{"formula": "ordered In0.5Al0.5N", "sg": "P3m1, No. 156", "case": "(0001) biaxial strain, ε = -0.75%", "xc": "LDA", "lattice constant a [Å]": 3.259, "lattice constant c [Å]": 5.436, "density [g/cm³]": 5.641, "mean distance to the nearest neighbour [Å]": 1.935, "shortest distance from N to its first shell of neighbours [Å]": 1.853, "longest distance from N to its first shell of neighbours [Å]": 2.155}
{"formula": "PtNiSi4", "sg": "R-3m", "xc": "PBEsol", "density [g/cm³]": 6.954, "mean distance to the nearest neighbour [Å]": 2.365, "lattice constant a [Å]": 3.962, "lattice constant c [Å]": 19.29, "mean distance from the Pt site to its 8 nearest neighbours [Å]": 2.472}
{"formula": "VSSe", "case": "two-dimensional crystal, biaxial in-plane strain ε = -0.5%", "xc": "PBE", "net magnetic moment [μB/atom]": 0.33}
{"formula": "Li6In5Al", "sg": "P3m1, No. 156", "case": "under an applied pressure of 10 GPa", "xc": "PET-OMAD-S (machine-learned potential)", "volume [Å³/atom]": 15.8}
{"formula": "Mo2S2SeTe", "sg": "P3m1, No. 156", "case": "(0001) biaxial strain, ε = +0.5%", "xc": "PBE+rVV10L", "remark": "doubtful", "mean electron effective mass [m_e]": 0.71}
{"formula": "CrNbN2", "sg": "P-6m2", "case": "no spin", "xc": "PBE", "remark": "doubtful: it includes the strain energy of another functional's geometry", "energy relative to the ferromagnetic start [meV per Cr atom]": 7.03}
{"formula": "KYS2", "sg": "R-3m", "xc": "PBE", "static dielectric constant": 12.4}
{"formula": "4H-Ag", "case": "ε_[1-100] = +1.5%, uniaxial", "measured": "unstrained Ag (P63/mmc): volume = 18.04 Å³/atom (diffraction)", "xc": "SCC-DFTB (tight binding)", "volume [Å³/atom]": 19.3}
{"formula": "NbWSSe3", "sg": "P3m1, No. 156", "xc": "r2SCAN+rVV10", "density [g/cm³]": 7.264, "mean distance to the nearest neighbour [Å]": 2.525, "lattice constant a [Å]": 3.349, "lattice constant c [Å]": 25.68, "mean distance from the W site to its 6 nearest neighbours [Å]": 2.519}
{"formula": "IrCoNiAl3", "sg": "P3m1, No. 156", "xc": "vdW-DF-cx", "density of states within about 0.2 eV of the Fermi level [states/eV per atom]": 0.666, "largest spin moment on one atom [μB]": 0.000}
{"formula": "PbSiGe2", "sg": "P3m1, No. 156", "xc": "PBE", "density of states within about 0.4 eV of the Fermi level [states/eV per atom]": 0.170}
{"formula": "InGaS3", "sg": "Cm, No. 8", "case": "(010) biaxial strain, ε = +0.75%", "measured": "unstrained InGaS3 (P61): band gap = 2.73 eV (imaging spectroscopic ellipsometry)", "xc": "HSE06@PBE", "theoretical smallest direct gap [eV]": 2.077}
{"formula": "CaLa2ZrO6", "sg": "P21/c", "xc": "PBEsol", "mean distance from the Zr site to its 6 nearest neighbours [Å]": 2.101}
{"formula": "CaMgBiF", "sg": "P4/nmm, No. 129", "xc": "r2SCAN", "density [g/cm³]": 5.423, "mean distance to the nearest neighbour [Å]": 2.668, "lattice constant a [Å]": 4.391, "lattice constant c [Å]": 9.287, "mean distance from the Mg site to its 8 nearest neighbours [Å]": 3.003}
{"formula": "Ba2SrTi3O9", "sg": "P-3m1, No. 164", "xc": "r2SCAN+rVV10", "hole mass (harmonic mean over directions) [m_e]": 1.167}
{"formula": "SnSiS2Se2", "case": "sheet", "xc": "PBEsol", "remark": "doubtful", "ionization energy [eV]": 5.94}
{"formula": "YPaO4", "sg": "I4_1/amd, No. 141", "case": "(001) biaxial strain, ε = +4.5%", "xc": "r2SCAN+D3(BJ)", "mean electron effective mass [m_e]": 2.44}
{"formula": "Co5Pd", "sg": "R32, No. 155", "case": "ε_[1-100] = -2%, uniaxial", "xc": "EAM (force field)", "energy relative to the unstrained cell [meV/atom]": 2.363, "uniaxial stress, positive in tension [GPa]": -3.355}
{"formula": "PbO", "case": "two-dimensional crystal", "xc": "PBEsol", "remark": "doubtful", "theoretical band gap [eV]": 2.28}
{"formula": "ordered Sc0.5In0.5N", "sg": "R-3m, No. 166", "case": "(10-10) biaxial strain, ε = +3%", "xc": "PBEsol", "strain normal to the (10-10) plane [%]": -1.701}
{"formula": "RuSi2", "sg": "Fm-3m", "xc": "LDA", "density [g/cm³]": 5.916, "mean distance to the nearest neighbour [Å]": 2.429, "lattice constant a [Å]": 5.610, "mean distance from the Ru site to its 8 nearest neighbours [Å]": 2.429}
{"formula": "ordered Ga0.5Al0.5N", "sg": "P3m1, No. 156", "case": "fixed InAlN2 cell", "measured": "Ga0.5Al0.5N (alloy, P63mc): electronic permittivity = 4.4 (film, in the basal plane, infrared ellipsometry)", "xc": "PBE", "lowest optical phonon at the zone centre (negative if imaginary) [cm⁻¹]": 178.4, "mean electronic relative permittivity": 6.113, "long-wavelength refractive index (mean over directions)": 2.472}
{"formula": "CuZr", "sg": "Pm-3m, No. 221", "case": "ε_[110] = -0.5%, uniaxial", "xc": "PBE", "density of states within about 0.2 eV of the Fermi level [states/eV per atom]": 1.329, "mean Fermi velocity [10⁵ m/s]": 3.047}
{"formula": "MnSnAs2O8", "sg": "C2/c, No. 15", "xc": "PBE+U", "lattice constant a [Å]": 16.65, "lattice constant b [Å]": 5.414, "lattice constant c [Å]": 8.369, "β of the conventional cell [°]": 114.9}
{"formula": "NaO", "sg": "P-62m, No. 189", "case": "(11-20) biaxial strain, ε = -1.6%", "measured": "unstrained NaO (P-62m): volume = 12.40 Å³/atom (diffraction)", "xc": "MACE-MPA-0 (machine-learned potential)", "volume [Å³/atom]": 13.0}
{"formula": "VP2O7", "sg": "P2_1/c, No. 14", "case": "(001) biaxial strain, ε = -2.4%", "xc": "PBEsol", "largest spin moment on one atom [μB]": 0.802, "energy relative to the unstrained cell [meV/atom]": 5.775, "mean in-plane stress, positive in tension [GPa]": -2.769}
{"formula": "ordered W0.2Mo0.8", "sg": "Fmmm, No. 69", "case": "(001) biaxial strain, ε = -1%", "xc": "PBE", "density of states within about 0.2 eV of the Fermi level [states/eV per atom]": 0.603, "energy relative to the unstrained cell [meV/atom]": 4.909, "mean in-plane stress, positive in tension [GPa]": -4.767}
{"formula": "PtTe2", "sg": "P-3m1, No. 164", "case": "(10-10) biaxial strain, ε = -1%", "xc": "PBE+D3(BJ)", "remark": "doubtful", "mean Fermi velocity [10⁵ m/s]": 5.452}
{"formula": "ScSbSeTe2", "case": "two-dimensional crystal", "xc": "HSE06", "theoretical band gap [eV]": 1.28}
{"formula": "orthorhombic Mo2C", "measured": "band gap = 0 eV (alpha-Mo2C, orthorhombic, a metal, no gap)", "xc": "r2SCAN+SOC", "theoretical band gap [eV]": 0.00}
{"formula": "Ru2NbVN4", "sg": "Cm", "case": "-1.2% biaxial strain in the (001) plane", "xc": "PBE", "volume [Å³/atom]": 9.9}
{"formula": "WMoS2Se2", "case": "two-dimensional crystal, biaxial in-plane strain ε = +3.2%", "xc": "Stillinger-Weber (force field)", "remark": "without LO-TO splitting", "highest zone-center phonon frequency [cm-1]": 483}